When AuGeAs [C2] is calculated with r2SCAN+rVV10, the mass per unit volume is 8.95 g cm⁻³, the E_hull (compound itself excluded from the hull) is 36 meV/atom and the atomization energy per atom is 3.72 eV atom⁻¹.
When NaInSe2 [I-42d, no. 122] is calculated with HSE06 hybrid DFT, the calculated VBM–CBM gap is 2.34 eV.
When HfZr2C [R-3m, no. 166] is calculated with r2SCAN meta-GGA, the shear modulus of elasticity is 72 GPa and the tensile modulus is 182 GPa.
We ran r2SCAN+rVV10 on the (100) surface of Zn4TeS3 [P-43m] and found that its surface formation energy is 0.71 J m-2.
When Mn7F16 [C2/m, no. 12] is calculated with r2SCAN+U, the shear modulus of elasticity is 27 GPa and the tensile modulus is 72 GPa.
We ran r2SCAN meta-GGA on Ca4OF6 [P42/nmc, no. 137] and found that its mass per unit volume is 3.05 g cm⁻³, its E_hull (compound itself excluded from the hull) is 26 meV/atom and its atomization energy per atom is 5.53 eV atom⁻¹.
When Nb3N2 [R-3c] (temperature: 300) is calculated with Boltzmann equation in PET-MAD, on a structure that the potential relaxed and DFT didn't, the average phonon broadening relative to mode frequency at 300 K from the BTE with a machine-learning force field is 0.20 %, the κC/(κP + κC) at 300 K (phonon BTE, ML potential) is 0.18 %, the Γ_4ph/Γ_total of heat-carrying modes (300 K, BTE, ML potential) is 17.7 % and the MFP below which phonons contribute 50% of κ_lat at 300 K (ML potential, BTE) is 96.0 nm.
When Ni6O7 [P-1, no. 2] is calculated with r2SCAN meta-GGA, the calculated VBM–CBM gap is 0.17 eV.
When Ra2Mn(OH)6 [P21/c] is calculated with r2SCAN+U, the V/N is 11.6 Å³ per atom.
When Li3VS4 [I-42m, no. 121] is calculated with r2SCAN meta-GGA, the E_f is -1.24 eV atom⁻¹.
When ZrGeSb [P4/nmm] is calculated with DFT (PBEsol), the shear modulus of elasticity is 82 GPa and the tensile modulus is 197 GPa.
When the LiCaNi2Ge2(01-12) surface [P-3m1, no. 164] (spin-restricted) is calculated with r2SCAN meta-GGA, the surface formation energy is 1.17 J m-2.
We ran r2SCAN with the gap of HSE06, with independent particles on Ba2LaTaO6 [C2/m, no. 12] and found that its largest principal refractive index in the long-wavelength limit is 2.03 and its E0 (Wemple-DiDomenico model) is 9.4 eV.
When Ni2FeO4 [Fd-3m, no. 227] is calculated with r2SCAN meta-GGA, the K0 is 206 GPa.
When Cu2CdO4 [I41/a] (temperature: 300, mass of: Cd, mass: 40.0) is calculated with Boltzmann equation in r2SCAN+U, with Cd's mass set to 40, the directionally averaged κL at 300 K from the r2SCAN+U phonon BTE with one element's mass altered is 11.88 W m⁻¹ K⁻¹, the κL along the highest-κL direction with one element's mass modified (BTE, r²SCAN+U, 300 K) is 14.22 W m⁻¹ K⁻¹, the minimum over directions of the lattice thermal conductivity κl at 300 K from r2SCAN+U Boltzmann transport with mass substitution on one element is 10.71 W m⁻¹ K⁻¹, the r²SCAN+U Boltzmann-transport phonon thermal conductivity anisotropy factor (maximum/minimum) at 300 K with one element's atomic mass altered is 1.33, the mean lattice thermal conductivity κl at 300 K with all elements monoisotopic and one assigned a different mass (Boltzmann transport, r2SCAN with a Hubbard U) is 11.98 W m⁻¹ K⁻¹ and the mean phonon Γ/ω at 300 K (r2SCAN+U BTE, atomic mass of one species altered) is 1.32 %.
When MgHg2CdTe4 [I-42m, no. 121] is calculated with Boltzmann equation in r2SCAN+rVV10, the ratio of coherence conductivity κc to total lattice thermal conductivity κL at 300 K (BTE with the r2SCAN functional) is 13.44 %, the r2SCAN Boltzmann-transport lattice thermal conductivity anisotropy (highest/lowest direction) at 300 K is 1.42, the r2SCAN BTE phonon thermal conductivity κph in the direction of poorest heat conduction at 300 K is 0.52 W m⁻¹ K⁻¹, the average phonon broadening relative to mode frequency at 300 K from the BTE with the r2SCAN functional is 6.20 % and the average κ_lat (r2SCAN+vdW, 300 K) is 0.70 W m⁻¹ K⁻¹.
We ran r2SCAN meta-GGA on B-phase VO2 and found that its a* minus b* in the CIE L*a*b* colour space is 16.5.
We ran r2SCAN+rVV10 on the DyHCl2(0001) surface [P63/mmc, no. 194] (remark: 4f levels left out) and found that its ionisation energy is 7.57 eV.
We ran HSE06 hybrid DFT on PbGe2O6 [P42/mnm] and found that its calculated VBM–CBM gap is 1.86 eV.
When the (110) surface of ThRu3C [Pm-3m] is calculated with r2SCAN meta-GGA, the surface formation energy is 2.25 J m-2.
We ran r2SCAN meta-GGA on the BaAg8Al4(310) surface [I4/mmm, no. 139] and found that its work function φ is 3.94 eV.
When Pt3TlAs [P4mm, no. 99] is calculated with the Boltzmann equation for a metal (on r2SCAN's electron-phonon coupling, with PBEsol's spin-orbit correction), the electronic mean free path ℓ at T = 300 K from r²SCAN, with any spin–orbit coupling correction included is 15.8 nm, the intrinsic (phonon-limited) resistivity ρ at 300 K is 23.33 micro-ohm cm, the ρ(300 K) for 8 nm × 8 nm wire (r2SCAN, SOC-corrected where applicable) is 45.4 micro-ohm cm, the electron transport relaxation time τtr at 300 K (Drude model, r2SCAN, incl. any SOC correction) is 24.1 fs, the resistivity along the most resistive direction divided by that along the least resistive (r²SCAN, any spin-orbit correction included) is 1.61 and the r2SCAN electron-phonon resistivity at 300 K in the lowest-resistivity direction, including any SOC correction is 20.39 micro-ohm cm.
When RbSnH [P21/m, no. 11] is calculated with HSE06 hybrid DFT, the calculated VBM–CBM gap is 1.00 eV.
We ran r2SCAN, for the best-conducting or the mean polarisation on PaPt2Al [P63/mmc] (remark: above a zero of ε1 at 0.97 eV that is too damped to count) and found that its lowest plasmon energy for the most conductive or the average polarisation is 16.46 eV.
We ran r2SCAN+rVV10 on the TiZnAl2(101) surface [P4/mmm, no. 123] and found that its surface formation energy is 2.07 J m-2.
When Ca2Ge7O16 [P-4b2] is calculated with HSE06 hybrid DFT, the calculated smallest valence-to-conduction band separation at the same k-point is 5.11 eV, the mass per unit volume is 4.65 g cm⁻³ and the E_hull (compound itself excluded from the hull) is -15 meV/atom. Experimentally, it has an optical gap of 5.5 eV (powder, diffuse reflectance).
When PrPd2O4 [I41/a, no. 88] is calculated with DFT (PBEsol), the E_f is -1.60 eV atom⁻¹.
When ScInS3 [I41/amd, no. 141] is calculated with HSE06 hybrid DFT, the calculated VBM–CBM gap is 2.44 eV.
When SrHf(BO3)2 [R-3, no. 148] is calculated with r2SCAN meta-GGA, the LTC in the direction of easiest heat flow at 300 K from the phonon Boltzmann equation at the r2SCAN level is 5.73 W m⁻¹ K⁻¹.
We ran HSE06 hybrid DFT on Cd(NH2)I [Pmma, no. 51] and found that its calculated smallest valence-to-conduction band separation at the same k-point is 3.62 eV.
We ran HSE06 hybrid DFT on CsCuO2 [Cmcm, no. 63] and found that its V/N is 22.1 Å³ per atom. In experiments on CsCuO2 (Cmcm), the volume is 21.59 Å³/atom (diffraction).
We ran Boltzmann equation in r2SCAN on Ca3SbBO3 [P63/mmc, no. 194] and found that its off-diagonal share of κ_lat at 300 K with the r2SCAN meta-GGA is 9.60 %, its r2SCAN Boltzmann-transport lattice thermal conductivity anisotropy (highest/lowest direction) at 300 K is 1.17, its r2SCAN BTE phonon thermal conductivity κph in the direction of poorest heat conduction at 300 K is 2.59 W m⁻¹ K⁻¹, its mean relative phonon linewidth at 300 K (r2SCAN) is 4.5 % and its κl,avg (300 K, phonon BTE, r2SCAN) is 2.73 W m⁻¹ K⁻¹.